DFT results

ZrSiC2 (space group R3m) by DFT (PBEsol) (remark: without LO-TO splitting) → highest-frequency Γ mode without LO–TO splitting 763 cm-1
PtSe2 (platinum diselenide), isolated sheet, +1% in-plane uniaxial strain perpendicular to the shortest lattice vector, other dimensions fixed by PET-OMAD-S (machine-learned potential) (remark: without LO-TO splitting) → highest-frequency Γ mode without LO–TO splitting 236 cm-1
HfZrO4 (space group I41/a) by DFT (PBEsol) (remark: without LO-TO splitting) → highest-frequency Γ mode without LO–TO splitting 699 cm-1
Ge2Si (space group C2/m), under an applied pressure of 4 GPa by DFT (PBE) (remark: without LO-TO splitting) → highest-frequency Γ mode without LO–TO splitting 479 cm-1
hexagonal-diamond germanium, biaxial ε∥ = -0.75%, (0001) plane by Tersoff (force field) (remark: without LO-TO splitting) → highest-frequency Γ mode without LO–TO splitting 337 cm-1; vs lab value: unstrained Ge (4-layer polytype, P63/mmc): highest zone-centre phonon 299 cm⁻¹ (powder, Raman)
HgCo2Ti (space group Fm-3m) by DFT (PBE) (remark: without LO-TO splitting) → highest-frequency Γ mode without LO–TO splitting 218 cm-1
TiO2 (space group P42/nmc), at 2 GPa by MACE-MPA-0+D3(BJ) (machine-learned potential) (remark: without LO-TO splitting) → highest-frequency Γ mode without LO–TO splitting 608 cm-1; vs lab value: TiO2 (P42/mnm) at ambient pressure: highest zone-centre phonon 828 cm⁻¹ (300 K, polarised Raman)
MoSe2, sheet, +0.5% biaxial strain in its plane by revPBE (remark: without LO-TO splitting) → highest-frequency Γ mode without LO–TO splitting 330 cm-1
TiTaCo6 (space group P4/mmm) by PET-OMat-S (machine-learned potential) (remark: without LO-TO splitting) → highest-frequency Γ mode without LO–TO splitting 272 cm-1
PtLi3 (space group Fm-3m) by PET-MAD-S 1.6 (machine-learned potential) (remark: without LO-TO splitting) → highest-frequency Γ mode without LO–TO splitting 438 cm-1
Ni3PdCo2Fe2 (space group Pmm2) by PET-OMat-S (machine-learned potential) (remark: without LO-TO splitting) → highest-frequency Γ mode without LO–TO splitting 267 cm-1
wurtzite gallium antimonide (space group P6_3mc), ε_[11-20] = -1.5%, uniaxial by DFT-LDA (remark: without LO-TO splitting) → highest-frequency Γ mode without LO–TO splitting 233 cm-1; vs lab value: GaSb (F-43m): highest zone-centre phonon 226 cm⁻¹ (by Raman scattering, on a bulk sample)
CdNa6I8 (space group Fm-3m) by PET-OMAD-S (machine-learned potential) (remark: without LO-TO splitting) → highest-frequency Γ mode without LO–TO splitting 169 cm-1
IrSi (iridium monosilicide) (space group Pm-3m) by DFT (PBE) (remark: without LO-TO splitting) → highest-frequency Γ mode without LO–TO splitting 175 cm-1
VS2, sheet, +1.5% uniaxial strain in its plane, at right angles to a shortest lattice vector by DFT (PBEsol) (remark: without LO-TO splitting) → highest-frequency Γ mode without LO–TO splitting 448 cm-1
Pd2CaAs2 (space group I4/mmm), biaxial ε∥ = +3%, (001) plane by SevenNet-l3i5 (machine-learned potential) (remark: without LO-TO splitting) → highest-frequency Γ mode without LO–TO splitting 236 cm-1
Sc2LuN3 (space group Immm), ε_[001] = +1.6%, uniaxial by DFT (PBE) (remark: without LO-TO splitting) → highest-frequency Γ mode without LO–TO splitting 530 cm-1
MoTaSe4 (space group P-6m2), biaxial ε∥ = +2%, (0001) plane by PBE+D3(BJ) (remark: without LO-TO splitting) → highest-frequency Γ mode without LO–TO splitting 324 cm-1
2H-SiC (space group P63mc), -2% biaxial strain in the (0001) plane by DFT (PBEsol) (remark: without LO-TO splitting) → highest-frequency Γ mode without LO–TO splitting 845 cm-1; vs lab value: unstrained SiC (3-layer polytype, F-43m): highest zone-centre phonon 795 cm⁻¹ (Raman)
NbMo2 (space group P-3m1), +2.4% biaxial strain in the (0001) plane by DFT (PBEsol) (remark: without LO-TO splitting) → highest-frequency Γ mode without LO–TO splitting 225 cm-1
NbBiCa4S8 (space group C2/m) by PET-MAD-S 1.6 (machine-learned potential) (remark: without LO-TO splitting) → highest-frequency Γ mode without LO–TO splitting 382 cm-1
Al2GaNP2 (space group I-4m2) by PET-OMAD-S (machine-learned potential) (remark: without LO-TO splitting) → highest-frequency Γ mode without LO–TO splitting 500 cm-1
SnHfS2Se2 (space group P3m1), under an applied pressure of 2 GPa by optB88-vdW (remark: without LO-TO splitting) → highest-frequency Γ mode without LO–TO splitting 323 cm-1
BN (boron nitride), isolated sheet by PW91 (remark: without LO-TO splitting) → highest-frequency Γ mode without LO–TO splitting 1347 cm-1
ordered In0.5Ga0.5N (space group P3m1), biaxial ε∥ = +1%, (10-10) plane by PET-OMat-S (machine-learned potential) (remark: without LO-TO splitting) → highest-frequency Γ mode without LO–TO splitting 608 cm-1
D022-TiGa3 (space group I4/mmm) by DFT (PBEsol) (remark: without LO-TO splitting) → highest-frequency Γ mode without LO–TO splitting 277 cm-1
HfPI (space group P3m1) by PBE+D3(BJ) (remark: without LO-TO splitting) → highest-frequency Γ mode without LO–TO splitting 306 cm-1
WTi (space group Cmmm), ε_[010] = +3%, uniaxial by r2SCAN meta-GGA (remark: without LO-TO splitting) → highest-frequency Γ mode without LO–TO splitting 237 cm-1
Zn3SSe2 (space group P3m1) by DFT (PBEsol) (remark: without LO-TO splitting) → highest-frequency Γ mode without LO–TO splitting 311 cm-1
CoSr2TeO6 (space group I4/m) by MACE-MPA-0 (machine-learned potential) (remark: without LO-TO splitting) → highest-frequency Γ mode without LO–TO splitting 685 cm-1; vs lab value: CoSr2TeO6 (P21/c): highest zone-centre phonon 753 cm⁻¹ (powder, 295 K, unpolarised Raman scattering)
ordered AlP0.5As0.5 (space group P3m1), biaxial ε∥ = -2%, (0001) plane by DFT-LDA (remark: without LO-TO splitting) → highest-frequency Γ mode without LO–TO splitting 475 cm-1
InSbSe2Te (space group R3m), in the unit cell of BiSbSe2Te by PBE+D3(BJ) (remark: without LO-TO splitting) → highest-frequency Γ mode without LO–TO splitting 183 cm-1